Computed values

[HSE06 hybrid DFT] platinum copper silicide (Pt5CuSi) (P4/mmm, tetragonal): formation energy = -0.44 eV atom⁻¹
[HSE12] La6Bi3PS2 (C2/m, monoclinic): calculated bandgap energy = 0.00 eV
[PET-OMat-S (machine-learned potential)] Al2Ga2Sb3As (P3m1, trigonal): V/N = 28.4 Å^3/atom
[HSE12] LaYFe2CSi2 (Cm, monoclinic): DOS within ~0.2 eV of E_F = 0.225 states/eV per atom
[PET-OMat-S (machine-learned potential)] Ag3P11 (Cm), -4.5% biaxial strain in the (001) plane: V/N = 19.8 Å^3/atom; vs lab value: unstrained Ag3P11 (Cm): volume 20.31 Å³/atom (diffraction)
[r2SCAN meta-GGA] intermetallic NbNi4Co (F-43m, cubic) (remark: without LO-TO splitting): maximum zone-center phonon frequency (no LO-TO splitting) = 440 cm⁻¹
[mBJ] Zr2N2Te (Immm, orthorhombic), under biaxial strain of +2% in the (001) plane: calculated E_g^dir = 0.830 eV
[r²SCAN-L] BaAu2As2 (P21/m) (remark: doubtful: it includes the strain energy of another functional's geometry): formation energy = -0.57 eV atom⁻¹
[r2SCAN meta-GGA] cesium gallium cadmium chloride (CsGaCdCl6) (P312, trigonal): calculated E_g^dir = 4.234 eV
[r²SCAN-L] tin gold hydride (SnAu2H8) (P-1, triclinic), [100] axis strained uniaxially by -1.6% (remark: doubtful: the average over energy may be far from the value at the Fermi level itself, and can even change the other way): DOS within ~0.4 eV of E_F = 0.037 states/eV per atom
[HSE06 hybrid DFT] FeCoO4 (Imm2): max. atomic spin moment m_s = 1.794 μ_B
[PET-OMat-S (machine-learned potential)] LaTlSeTe (P-6m2): C44 = 14.66 GPa, ν_VRH = 0.290, polycrystalline P-wave velocity = 2.809 km/s, transverse sound velocity v_t of the polycrystalline aggregate = 1.528 km/s, θ_D^el = 154.2 K
[MS0] aluminum tantalum carbide (Al4TaC5) (I4/m, tetragonal) (remark: doubtful: it includes the strain energy of another functional's geometry): formation energy = 0.29 eV atom⁻¹
[r2SCAN meta-GGA] FeAsP (P2/m, monoclinic): V/N = 13.8 Å^3/atom
[GGA-PBEsol] sodium indium bismuth iodide (Na2InBiI6) (R3, rhombohedral): V/N = 40.4 Å^3/atom
[GGA-PBEsol] Sr2NCl (strontium nitride chloride) (Fd-3m, cubic): electron effective mass = 0.47 m₀